First-principles data

## (11$\bar{2}$0)-oriented CuPt-ordered GaAs$_{0.5}$Sb$_{0.5}$ surface, 4.2 Å slab
DFT (LDA) results
remark: doubtful: it includes the strain energy of another functional's geometry
surface energy: 0.6 J/m2

## rhombohedral HgIn [R$\bar{3}$m], Pb at the In position, 1/16 substitution
DFT-PBE results
lattice constant a: 3.567 Å
lattice constant c: 14.77 Å
mean distance from the doped site to its 6 nearest neighbours: 3.265 Å
change in volume per atom: 0.341 %

## rhombohedral Mg$_{3}$GaAlO$_{6}$ [R3m], neutral O monovacancy (site 3 of 6), periodic cell with 44 atoms
DFT-r2SCAN results
mean outward shift of the defect site's first shell of neighbours: -0.069 Å
largest shift of a host atom: 0.194 Å

## rock salt lead monotelluride
HSE06@PBE results
theoretical smallest direct gap: 1.113 eV
measured: smallest direct gap = 0.32 eV (rocksalt, 300 K)

## rhombohedral InGaSSe [R3m], Pb at the In position, 1/7 substitution
DFT (LDA) results
theoretical widest gap near the Fermi level: 0.248 eV
theoretical gap between filled and empty levels: 0.000 eV

## monoclinic Zr$_{3}$Ta$_{2}$C$_{5}$ [C2/m], neutral C monovacancy (site 2 of 3), 30-atom supercell, referenced to the pure elements
r2SCAN+SOC results
remark: doubtful: it includes the strain energy of another functional's geometry
formation energy: 0.8 eV

## orthorhombic InCr$_{3}$O$_{4}$Cl$_{4}$ [Pmm2], 2D sheet, N = 2 layers
rVV10 results
remark: doubtful
electron affinity: 4.8 eV

## monoclinic TaVCN [Cm]
DFT-r2SCAN results
formation energy: -0.8 eV/atom

## HfMoN2O2 [C2/m]
r2SCAN+rVV10 results
remark: doubtful: it includes the strain energy of another functional's geometry
formation energy: -1.9 eV/atom

## rhombohedral BiSbSe$_{3}$ [R3m]
SevenNet-l3i5+D3(BJ) (machine-learned potential) results
shear modulus (Hill average): 17.72 GPa
Young's modulus (Hill average): 46.13 GPa
elastic constant C11: 73.66 GPa
elastic constant C12: 30.27 GPa
elastic constant C13: 28.51 GPa
elastic constant C33: 41.76 GPa

## (110)-oriented tetragonal chromium monoboride surface, 6.1 Å slab
DFT-PBEsol results
remark: doubtful
surface energy: 3.3 J/m2

## anti-CdI2-type Ti2O [P-3m1], (11-20) surface, 6.0 Å film
DFT (LDA) results
density of states within about 0.2 eV of the Fermi level: 1.075 states/eV per atom

## rock-salt HfN [Fm-3m]
r2SCAN+SOC results
density of states within about 0.4 eV of the Fermi level: 0.294 states/eV per atom

## (11$\bar{2}$0)-oriented trigonal InAlPAs surface [P3m1], 6.1 Å slab
DFT-PBEsol results
mean distance to the nearest neighbour: 2.415 Å
distance between the film's outermost nuclei: 4.538 Å
shortest distance between two atoms: 2.316 Å

## NaZnSb [P4/nmm]
PET-OMAD-S (machine-learned potential) results
volume: 24 Å³/atom
measured: volume = 24.61 Å³/atom (diffraction)

## 4H-carborundum
DFT-PBEsol results
lattice constant a: 3.085 Å
lattice constant c: 10.10 Å
measured: a = 3.08 Å (4H, may contain about 1 at% Al, X-ray diffraction)

## Na2LaLuO4 [I-4m2]
MACE-MPA-0 (machine-learned potential) results
transverse speed of sound in a polycrystal: 2.772 km/s
elastic Debye temperature: 375.1 K

## orthorhombic YNb$_{2}$V$_{4}$Sn$_{6}$ [C222]
SCAN results
remark: doubtful: it includes the strain energy of another functional's geometry
energy of mixing from YNb6Sn6 and YV6Sn6 in the P6/mmm structure: 12.93 meV/atom

## tetragonal scandium orthotantalate (ScTaO$_{4}$) [I4$_{1}$md]
DFT-PBE results
hole mass (harmonic mean over directions): 2.061 m_e

## orthorhombic Al$_{3}$P$_{2}$As [Imm2]
DFT-r2SCAN results
remark: doubtful
mean electron effective mass: 0.32 m_e

## hexagonal TiMoS$_{2}$Se$_{2}$ [P$\bar{6}$m2], neutral antisite S on the Se sublattice, periodic cell with 24 atoms
DFT-r2SCAN results
remark: doubtful
density of states within about 0.4 eV of the Fermi level: 0.324 states/eV per atom

## (111)-oriented antifluorite dimagnesium germanide surface [Fm$\bar{3}$m], 3.7 Å slab
DFT-PBEsol results
surface energy: 0.7 J/m2

## ilmenite-type NaNbO3 [R-3], neutral Nb vacancy, 40-atom cell, from the pure elements
DFT-PBEsol results
formation energy: 17.5 eV

## lautite (CuAsS)
DFT (LDA) results
density of states within about 0.4 eV of the Fermi level: 0.110 states/eV per atom